Computed values

BaLaZr3Os2SnS [P4/nmm] by r2SCAN (remark: the magnetic order is undecided) → magnetic moment per atom 0.01 μ_B/atom
AsKReTe₇W₅ [No. 1] by r2SCAN → calculated density 9.03 g/cm³, energy above the lowest-energy combination of other phases 89 meV/atom, cohesion energy 4.64 eV per atom, electronic DOS g(E_F) 0.38 per eV per atom
TlIn2(BO3)3 [P-3c1] by G₀W₀@r²SCAN → calculated G₀W₀ gap 4.18 eV
As₂C₈Ti₉ [No. 164], rich: C by r2SCAN → E_surf for the lowest-energy termination of the most easily formed face in the C-rich limit 0.03 J/m^2, work function of the most stable termination of the lowest-energy surface in the C-rich limit 5.56 eV
Pr2VO4(AsO4) [I-4m2] by HSE06 (remark: 4f levels left out) → calculated minimum direct band gap 5.09 eV, calculated band gap in the presence of spin-orbit coupling 5.09 eV
GdLu2Al5O12 [I41/acd] by an estimate of Ce³⁺'s light (r²SCAN+U ΔSCF and a learned potential's force constants) → estimated Stokes shift of the Ce³⁺ emission 0.23 eV, estimated FWHM of each of the two Ce³⁺ emission bands at room temperature 209 meV
Ba₂NbO₆Zr [No. 146] by r2SCAN → incompressibility 128 GPa
La3InO6 [R3] by r2SCAN → mean atomic volume 16.2 Å³/atom
O₃SrZr [No. 148] by r2SCAN → modulus of elasticity in shear 52 GPa, Young's modulus E 137 GPa; vs lab value: O3SrZr (perovskite, Pnma): Young's modulus = 170 GPa
Nd₂O₉Si₃ [No. 193] by HSE06 (remark: without spin-orbit coupling) → N_v*K* (electrons, HSE06) 1, minimum eigenvalue of the electron effective mass tensor at the HSE06 level 0.56 m_0, HSE06 electron effective mass along the heaviest direction 0.69 m_0, smallest HSE06 direct gap between the first and second conduction bands near the band edge 0.25 eV, assured Fermi surface complexity factor for electrons from HSE06 1, assured conduction-band density of states effective mass at the HSE06 level 0.62 m_0
In₂LuNi [No. 63] by r2SCAN → incompressibility 94 GPa
Ge₃TiZr₄ [No. 140], (411) facet by r2SCAN → specific surface energy 1.85 J/m^2
trirutile Cr₂O₆Te, element: H by HSE06 → average binding energy of interstitial H 0.43 eV, volumetric swelling on hydrogen uptake 14.0 %, calculated band gap after filling with hydrogen 3.61 eV
Mn17O4(AsO6)2(AsO4)4 [P-1] by r²SCAN+U → mean atomic volume 11.9 Å³/atom
AgAu₂NaO₆Ti₂ [No. 5] by HSE06 → calculated minimum direct band gap 2.15 eV, calculated band gap in the presence of spin-orbit coupling 1.89 eV
AlCuIP [No. 160] by HSE06+D3 → mean atomic volume 22.7 Å³/atom
rock salt CNb [No. 225] by r²SCAN, Reuss's bound at 300 K → bulk modulus (Reuss bound) at room temperature calculated with r²SCAN 300.8 GPa; vs lab value: bulk modulus = 311 GPa (NaCl type)
Mn2Ga5 [P4/mbm], (100) surface by r2SCAN → specific surface energy 1.03 J/m^2
InO₆PaSr₂ [No. 14], (112) facet by r2SCAN → specific surface energy 1.16 J/m^2
Al₂Fe₄Ta [No. 166], (10-17) facet by r2SCAN → E_vac − E_F 4.67 eV
NaO₂₈STi₇V₇ [No. 1] by r²SCAN+U → ΔH_f -2.71 eV per atom
CrMoO6 [P21/m] by r²SCAN+U+rVV10 → calculated density 4.24 g/cm³, energy above the lowest-energy combination of other phases 105 meV/atom
3C-SiC [F-43m] by HSE06 → mean atomic volume 10.3 Å³/atom; vs lab value: volume = 10.35 Å³/atom (diffraction)
Al₂Ho₅Ir₂Th₃ [No. 216] by r2SCAN → mean atomic volume 25.7 Å³/atom
PdSn2 [Fm-3m], (331) surface by PBEsol → specific surface energy 0.74 J/m^2
Tl2TiF6 [R-3m] by HSE06 → calculated minimum direct band gap 5.89 eV, calculated density 5.72 g/cm³, energy above the lowest-energy combination of other phases 7 meV/atom
Ge₅La₃ [No. 63] by r2SCAN → magnetic moment per atom 0.00 μ_B/atom
Ba₃O₁₆Rb₅Sb₃W [No. 1], neutral V_{O} defect, O-rich by r2SCAN → ΔE_f 2.03 eV
Cl₈LiO₄ScU₂ [No. 12], (010) facet by r²SCAN+rVV10 → electron affinity χ from a semilocal functional 6.06 eV, semilocal ionization energy 8.17 eV
Cu3VO4 [P-43n] by r2SCAN → calculated E_gap 0.42 eV; vs lab value: Cu3VO4 (I-42m): optical gap = 1.17 eV (roughly, at an unstated temperature, by diffuse reflectance, on a powder)
CaCuN [No. 47] by r2SCAN → calculated density 4.28 g/cm³, cohesion energy 4.22 eV per atom
BeCu₁₈O [No. 160] by r2SCAN → calculated density 8.45 g/cm³, energy above the lowest-energy combination of other phases 75 meV/atom, cohesion energy 4.06 eV per atom, electronic DOS g(E_F) 0.26 per eV per atom